{"compound": "BiNa2SbO6", "space_group": "R3", "system": "Cd-on-Na substitution (site 2 of 2), 1/8 substitution", "method": "DFT-PBE", "ΔE_sub [eV]": 1.30}
{"compound": "Ga6Te4SeS", "space_group": "Cm", "method": "vdW-DF-cx", "remark": "doubtful: it includes the strain energy of another functional's geometry", "mixing enthalpy with respect to C2/m Ga3Te2Se and C2/m Ga3Te2S [meV per atom]": 0.547}
{"compound": "ZnCdMg2O4", "space_group": "P3m1", "method": "HSE06@PBE", "theoretical largest spacing between adjacent energy levels near the Fermi level [eV]": 2.122, "theoretical energy separation between the highest filled and lowest empty states [eV]": 2.122}
{"compound": "TeSe", "space_group": "P4/mmm", "method": "DFT-PBE", "electronic DOS in a window of about ±0.4 eV centered on the Fermi energy [states/eV per atom]": 0.589}
{"compound": "PtTiSi", "space_group": "I-4m2", "system": "neutral Si monovacancy, 24-atom supercell, -0.8% in-plane biaxial strain, (001)-oriented in the ordered crystal's frame, pure-element reservoirs", "method": "DFT-PBE", "formation energy E_f [eV]": 3.76}
{"compound": "C54 TiSi2", "space_group": "Fddd", "system": "(001) surface, 6.4 Å film", "method": "DFT-r2SCAN", "remark": "doubtful: it includes the strain energy of another functional's geometry", "surface energy σ [J m⁻²]": 2.01}
{"compound": "In2NAs", "space_group": "P3m1", "system": "(11-20) facet, 7.7 Å thick layer", "method": "DFT-PBEsol", "E_vac − E_CBM [eV]": 4.56}
{"compound": "langasite-type Zn3Ba3P2TeO14", "method": "MACE-MPA-0 (machine-learned potential)", "ΔEf [eV atom⁻¹]": -2.37}
{"compound": "NbTaVC3", "space_group": "Imm2", "system": "(010) facet, 6.6 Å thick layer", "method": "DFT-PBEsol", "electronic DOS in a window of about ±0.2 eV centered on the Fermi energy [states/eV per atom]": 0.494}
{"compound": "zincblende GaSb", "system": "(110) facet, 8.8 Å thick layer", "method": "PW91", "E_vac − E_CBM [eV]": 3.87, "lab value": "electron affinity = 4.06 eV (single crystal, (110) face, photoelectric threshold minus gap)"}
{"compound": "SnCs4S4", "space_group": "P-43m", "system": "Cl-on-S substitution, 1/16 substitution", "method": "HSE06@PBE", "theoretical energy separation between the highest filled and lowest empty states [eV]": 1.159, "total magnetic moment per cell [μ_B]": 1, "largest atomic spin magnetic moment [μ_B]": 0.139}
{"compound": "Ga3InAl2Sb6", "space_group": "P31m", "system": "(10-10) facet, 19.7 Å thick layer", "method": "DFT-HSE06", "theoretical band gap [eV]": 1.21}
{"compound": "Ga2BAl3N6", "space_group": "P31m", "method": "PET-MAD-S 1.6 (machine-learned potential)", "ΔEf [eV atom⁻¹]": -1.18}
{"compound": "CdCaPCl", "space_group": "P-6m2", "method": "DFT-PBE", "cell parameter a [angstrom]": 4.635, "c [angstrom]": 5.957, "volumetric mass density [g/cm^3]": 3.280, "mean nearest-neighbour (NN) spacing [angstrom]": 2.676, "average distance from P to its 5 nearest neighbors [angstrom]": 2.797}
{"compound": "zincblende CdSe", "system": "neutral Se monovacancy, supercell size: 32 atoms", "method": "DFT-PBEsol", "average outward movement of the atoms coordinating the defect site [angstrom]": -0.488, "largest displacement magnitude among host-lattice atoms [angstrom]": 0.488}
{"compound": "tetragonal ReCsO4", "space_group": "I4_1/amd", "system": "(001) facet, 7.3 Å thick layer", "method": "DFT-PBEsol", "E_vac − E_CBM [eV]": 2.98}
{"compound": "Sn4TiS10", "system": "Cl-on-S substitution (site 1 of 5) in a sheet, 5% Cl-doped", "method": "DFT-HSE06", "remark": "doubtful", "total magnetic moment per cell [μ_B]": 0.000, "largest atomic spin magnetic moment [μ_B]": 0.000}
{"compound": "Al3GaIn2As6", "space_group": "Cm", "method": "DFT-r2SCAN", "average distance from As to its 4 nearest neighbors [angstrom]": 2.520}
{"compound": "RhAgO2", "space_group": "P6_3/mmc", "system": "(10-10) facet, 10.6 Å thick layer", "method": "PW91", "remark": "doubtful: it includes the strain energy of another functional's geometry", "surface energy σ [J m⁻²]": 1.05}
{"compound": "zincblende FeN", "space_group": "F-43m", "system": "(110) facet, 10.5 Å thick layer", "method": "DFT-PBE", "electron work function [eV]": 4.98}
{"compound": "AgMo", "space_group": "P2_1/m", "method": "EAM (force field)", "remark": "doubtful", "incompressibility [GPa]": 125}
{"compound": "ZrSi2", "system": "(001) film, ~9 Å thick, outermost Zr replaced by Hf", "method": "DFT-PBEsol", "electron work function [eV]": 4.43}
{"compound": "NiCoVSi3", "space_group": "R3m", "system": "(11-20) facet, 5.7 Å thick layer", "method": "DFT-PBE", "remark": "doubtful: it includes the strain energy of another functional's geometry", "surface energy σ [J m⁻²]": 2.04}
{"compound": "TiV2Hf2N5", "space_group": "Immm", "method": "DFT-PBE", "electronic DOS in a window of about ±0.4 eV centered on the Fermi energy [states/eV per atom]": 0.596}
{"compound": "hexagonal ZnTe", "space_group": "P6_3mc", "system": "(11-20) facet, 8.7 Å thick layer", "method": "PBE+D3", "theoretical band gap [eV]": 2.31, "lab value": "ZnTe (P63mc): optical gap = 3.13 eV (nanostructure, 1.5 nm, (11-20) face, UV-Vis absorption)"}
{"compound": "Bi5SbTe9", "space_group": "Cm", "system": "sheet, layer count 1", "method": "r²SCAN+D3(BJ)", "E_vac − E_CBM [eV]": 4.29}
{"compound": "HfTi2CN2", "space_group": "Imm2", "system": "neutral N monovacancy (site 2 of 2), supercell size: 30 atoms", "method": "DFT-PBEsol", "average outward movement of the atoms coordinating the defect site [angstrom]": 0.076, "largest displacement magnitude among host-lattice atoms [angstrom]": 0.101}
{"compound": "ramsdellite MnO2", "system": "(001) facet, 4.6 Å thick layer", "method": "DFT-PBEsol", "remark": "not the ground state", "net magnetic moment μ [μB per atom]": 1.00}
{"compound": "Al5GaN6", "space_group": "P31m", "method": "DFT-PBEsol", "average high-frequency dielectric constant": 4.743, "n∞ (orientational average)": 2.178}
{"compound": "Nb3ZrC4", "space_group": "R-3m", "system": "(11-20) facet, 4.8 Å thick layer", "method": "DFT-PBE", "remark": "doubtful: it includes the strain energy of another functional's geometry", "surface energy σ [J m⁻²]": 3.18}
{"compound": "NiPtGeSi", "space_group": "Pmc2_1", "system": "(010) facet, 17.7 Å thick layer", "method": "DFT-PBEsol", "mean nearest-neighbour (NN) spacing [angstrom]": 2.340, "extent of the slab's atomic coordinates along the surface normal [angstrom]": 16.16, "minimum distance between any two atoms [angstrom]": 2.294}
{"compound": "ZrHf2C3", "space_group": "P-3m1", "system": "(10-10) facet, 11.4 Å thick layer", "method": "DFT-PBE", "mean nearest-neighbour (NN) spacing [angstrom]": 2.223, "extent of the slab's atomic coordinates along the surface normal [angstrom]": 10.08, "minimum distance between any two atoms [angstrom]": 2.129}